Calculated properties

compound; space group; system; theory; remark; result; experiment
AlAsO4; I-4, #82; -; r2SCAN meta-GGA; -; volume per atom 16.4 Å^3/atom; AlAsO4 (P3121): volume 13.61 Å³/atom (173 K, diffraction)
GaCl2Br; C2/m; at 6 GPa; PET-OMAD-S+D3(BJ) (machine-learned potential); without LO-TO splitting; top zone-centre optical mode 455 cm-1; -
Y3Au2Ag; P4/mmm, #123; -; GGA-PBEsol; -; "lowest zone-center optical phonon frequency (negative if imaginary) 48.08 cm-1; basal-plane ρe-ph at 300 K 24.89 μΩ·cm; 300 K lattice-scattering resistivity along c 29.56 μΩ·cm; EPC constant λ 0.492; electron mean free path at 300 K 5.143 nm"; -
Bi3SbSe2Te4; R3m, #160; +1.5% [1-100] uniaxial strain, lateral dimensions fixed; r²SCAN+D3(BJ); -; lowest zone-center optical phonon frequency (negative if imaginary) 14.01 cm-1; -
Sc5Co4Ni; P4/mmm; +1.6% uniaxial strain along [100]; r2SCAN meta-GGA; without LO-TO splitting; top zone-centre optical mode 304 cm-1; -
YSc2Ga3N6; P-3m1, #164; at the lattice parameters of YSc2Al3N6; LDA (VWN); -; calculated minimum direct band gap 0.650 eV; -
BeTe; P-3m1, #164; -; LDA (VWN); -; calculated band gap 1.88 eV; BeTe (zinc blende, F-43m): band gap 2.8 eV (300 K, indirect, optical reflection)
RbTaSICl3; P1, #1; -; GGA-PBEsol; -; electron effective mass m* 1.63 m₀; -
PbS2; Pnnm, #58; -; AFQMC; -; E_coh 3.425 eV/atom; -
AlSiTe3; C2/m, #12; (001) biaxial strain, ε = +1.5%; DFT-LDA; -; lowest zone-center optical phonon frequency (negative if imaginary) 63.67 cm-1; -
NbAu4; I4/m, #87; -; r²SCAN+SOC; -; calculated band gap 0.00 eV; -
Ba2NF; R-3m; -; GLLB-SC; -; calculated band gap 2.83 eV; -
MnAu5; P-62m; at 6 GPa; HSE06 hybrid DFT; -; lowest zone-center optical phonon frequency (negative if imaginary) 61.09 cm-1; -
KNa2CuO2; I4mm, #107; -; PET-MAD-S 1.6+D3(BJ) (machine-learned potential); -; volume per atom 16.4 Å^3/atom; -
ordered SrRu2SiAs0.5P0.5; Amm2, #38; uniaxially strained by -3% along [010]; GGA-PBEsol; -; lowest zone-center optical phonon frequency (negative if imaginary) 117.1 cm-1; -
ordered In0.8Al0.2As0.8Sb0.2; R3m, #160; -; PET-OMat-S (machine-learned potential); without LO-TO splitting; top zone-centre optical mode 336 cm-1; -
sinoite (Si2N2O); -; -; GGA-PBEsol; -; "modulus of rigidity (Hill average) 92.52 GPa; E_VRH 222.6 GPa; polycrystalline Poisson's ratio ν (Hill average) 0.203; vL (polycrystal) 9.460 km/s; isotropic aggregate VS 5.774 km/s"; shear modulus 90.6 GPa (polycrystal, 100% dense, ultrasonic pulse-echo overlap and resonance), Young's modulus 220 GPa (ceramic, hot-pressed), Poisson's ratio 0.2 (polycrystal, 100% dense, ultrasonic pulse-echo overlap and resonance)
YAlO3; P3m1; -2% biaxial strain in the (0001) plane; MACE-MPA-0 (machine-learned potential); -; volume per atom 12.7 Å^3/atom; unstrained YAlO3 (P63/mmc): volume 12.34 Å³/atom (diffraction)
AgCu2AsS4; I-42m; -; PET-OMAD-S (machine-learned potential); -; E_form -0.19 eV/atom; -
VTe2; R3m; -; r²SCAN+rVV10+SOC; -; net magnetization 0.34 μ_B/atom; -
TeAsCl; P63mc, #186; uniaxially strained by +1.2% along [1-100]; rVV10; -; lowest zone-center optical phonon frequency (negative if imaginary) 27.01 cm-1; -
ScPtNiZn; I-4m2, #119; -; HSE06 hybrid DFT; -; E_form -0.81 eV/atom; -
InAlBSb3; P3m1, #156; -; HSE06 hybrid DFT; -; θD from elastic constants 272.8 K; -
CaAuAs; P-6m2, #187; uniaxially strained by +1.5% along [1-100]; MN12-SX; -; calculated band gap 0.00 eV; -